In the lab, C (P63/mmc) shows a highest zone-centre phonon of 1588 cm⁻¹ (graphite, E1u infrared-active mode, infrared spectroscopy). According to GFN1-xTB (tight binding), graphite (carbon) (P6_3/mmc) (remark: without LO-TO splitting) has a highest phonon wavenumber at q = 0 (without LO–TO splitting) of 1426 cm^-1.
At the LDA level, In2SeS (P3m1) (remark: without LO-TO splitting) shows a highest phonon wavenumber at q = 0 (without LO–TO splitting) of 284 cm^-1.
Measurements on CsF (Fm-3m) find a highest zone-centre phonon of 127 cm⁻¹ (film, far-infrared transmission). According to PBE+SOC, rock-salt caesium fluoride (remark: without LO-TO splitting) has a highest phonon wavenumber at q = 0 (without LO–TO splitting) of 119 cm^-1.
According to PBE, MgZnO2 (P-4m2) (-0.75% biaxial strain in the (001) plane) (remark: without LO-TO splitting) has a highest phonon wavenumber at q = 0 (without LO–TO splitting) of 520 cm^-1.
At the MACE-MPA-0 (machine-learned potential) level, SrGa2TiO6 (P4/mmm) (remark: without LO-TO splitting) shows a highest phonon wavenumber at q = 0 (without LO–TO splitting) of 767 cm^-1.
Measurements on unstrained InGaP2 (alloy, F-43m) find a highest zone-centre phonon of 372 cm⁻¹ (infrared transmission). At the GFN1-xTB (tight binding) level, InGaP2 (P3m1) (+1.6% (0001) biaxial strain, out-of-plane dimension fixed) (remark: without LO-TO splitting) shows a highest phonon wavenumber at q = 0 (without LO–TO splitting) of 327 cm^-1.
According to r2SCAN, Ge3C2Si (P63/mmc) (remark: without LO-TO splitting) has a highest phonon wavenumber at q = 0 (without LO–TO splitting) of 401 cm^-1.
Experimentally, Ge3N4 (Fd-3m) has a highest zone-centre phonon of 856 cm⁻¹ (powder, Raman spectroscopy). At the LDA level, germanium(IV) nitride (I-43d) (remark: without LO-TO splitting) shows a highest phonon wavenumber at q = 0 (without LO–TO splitting) of 854 cm^-1.
At the MS2 level, gamma titanium monoaluminide (remark: without LO-TO splitting) shows a highest phonon wavenumber at q = 0 (without LO–TO splitting) of 307 cm^-1.
At the PET-OMAD-S (machine-learned potential) level, Sc3Ge2Cl (P-3m1) (remark: without LO-TO splitting) shows a highest phonon wavenumber at q = 0 (without LO–TO splitting) of 271 cm^-1.
According to GFN1-xTB (tight binding), Ge3Si8C (Cm) (remark: without LO-TO splitting) has a highest phonon wavenumber at q = 0 (without LO–TO splitting) of 552 cm^-1.
When unstrained HgSe (F-43m) is measured, the highest zone-centre phonon is 133 cm⁻¹ (90 K, Raman scattering). According to Stillinger-Weber (force field), zinc-blende mercuric selenide (ε_biax = +1.2% in the (111) plane) (remark: without LO-TO splitting) has a highest phonon wavenumber at q = 0 (without LO–TO splitting) of 214 cm^-1.
At the RPBE+U level, MgZnSe2 (R3m) (remark: without LO-TO splitting) shows a highest phonon wavenumber at q = 0 (without LO–TO splitting) of 276 cm^-1.
According to PET-OMat-S (machine-learned potential), Mn6OsPtN2 (P4/mmm) (remark: without LO-TO splitting) has a highest phonon wavenumber at q = 0 (without LO–TO splitting) of 653 cm^-1.
At the PET-OMAD-S (machine-learned potential) level, Ta2W3Ge5Si5 (Cm) (remark: without LO-TO splitting) shows a highest phonon wavenumber at q = 0 (without LO–TO splitting) of 363 cm^-1.
According to PET-MAD-S 1.6 (machine-learned potential), trimagnesium dibismuthide (P-3m1) (in the Mg3Sb2 lattice) (remark: without LO-TO splitting) has a highest phonon wavenumber at q = 0 (without LO–TO splitting) of 255 cm^-1.
At the PBE+D3(BJ) level, HfPtS4 (P2/m) (-1.2% biaxial strain in the (100) plane) (remark: without LO-TO splitting) shows a highest phonon wavenumber at q = 0 (without LO–TO splitting) of 351 cm^-1.
According to PET-OMat-S (machine-learned potential), Bi2O2Se (I4/mmm) (+1.5% uniaxial strain along [001], other dimensions held) (remark: without LO-TO splitting) has a highest phonon wavenumber at q = 0 (without LO–TO splitting) of 411 cm^-1.
According to PBE, rock-salt hafnium mononitride (Fm-3m) (remark: without LO-TO splitting) has a highest phonon wavenumber at q = 0 (without LO–TO splitting) of 490 cm^-1.
At the PBE level, lanthanum oxytelluride (I4/mmm) (remark: without LO-TO splitting) shows a highest phonon wavenumber at q = 0 (without LO–TO splitting) of 405 cm^-1.
Experiment gives Na4HgP2 (R-3m) a highest zone-centre phonon of 350 cm⁻¹ (powder, far-infrared absorption). At the PBEsol level, Na4HgP2 (R-3m) (remark: without LO-TO splitting) shows a highest phonon wavenumber at q = 0 (without LO–TO splitting) of 338 cm^-1.
According to PET-MAD-S 1.6 (machine-learned potential), ZrMoS5 (I4mm) (remark: without LO-TO splitting) has a highest phonon wavenumber at q = 0 (without LO–TO splitting) of 490 cm^-1.
According to PBE, Li2SbNbO6 (R-3) (+0.75% strain applied along the [0001] axis) (remark: without LO-TO splitting) has a highest phonon wavenumber at q = 0 (without LO–TO splitting) of 775 cm^-1.
According to PBEsol, K2Sb2Al2O7 (P-3m1) (sheared by +3.6% between the [1-100] and [0001] axes) (remark: without LO-TO splitting) has a highest phonon wavenumber at q = 0 (without LO–TO splitting) of 987 cm^-1.
According to r2SCAN, SrTl (Pm-3m) (remark: without LO-TO splitting) has a highest phonon wavenumber at q = 0 (without LO–TO splitting) of 91 cm^-1.
As measured, LiCl (Fm-3m) has a highest zone-centre phonon of 201 cm⁻¹ (film, far-infrared transmission). At the r2SCAN level, B1 lithium chloride (ε_biax = +3% in the (110) plane) (remark: without LO-TO splitting) shows a highest phonon wavenumber at q = 0 (without LO–TO splitting) of 180 cm^-1.
According to MACE-MPA-0+D3(BJ) (machine-learned potential), B2AsSb (P-4m2) (ε_biax = +1% in the (001) plane) (remark: without LO-TO splitting) has a highest phonon wavenumber at q = 0 (without LO–TO splitting) of 504 cm^-1.
According to PET-OMat-S (machine-learned potential), Mo3ZnN (Pm-3m) (remark: without LO-TO splitting) has a highest phonon wavenumber at q = 0 (without LO–TO splitting) of 618 cm^-1.
According to r2SCAN+rVV10, In3GaSe3S (P3m1) (+3% (0001) biaxial strain, out-of-plane dimension fixed) (remark: without LO-TO splitting) has a highest phonon wavenumber at q = 0 (without LO–TO splitting) of 264 cm^-1.
Experiment gives unstrained CdS (wurtzite, P63mc) a zone-centre TO phonon of 234 cm⁻¹ (A1, Raman spectroscopy). According to PBE, CdS (F-43m) (on the lattice of CdSe) (remark: without LO-TO splitting) has a highest phonon wavenumber at q = 0 (without LO–TO splitting) of 166 cm^-1.
In the lab, InP (F-43m) shows a highest zone-centre phonon of 302 cm⁻¹ (zinc blende, confocal micro-Raman). At the PET-OMat-S (machine-learned potential) level, zinc-blende InP (F-43m) (remark: without LO-TO splitting) shows a highest phonon wavenumber at q = 0 (without LO–TO splitting) of 284 cm^-1.
According to PBE, BeZnO2 (P3m1) (remark: without LO-TO splitting) has a highest phonon wavenumber at q = 0 (without LO–TO splitting) of 821 cm^-1.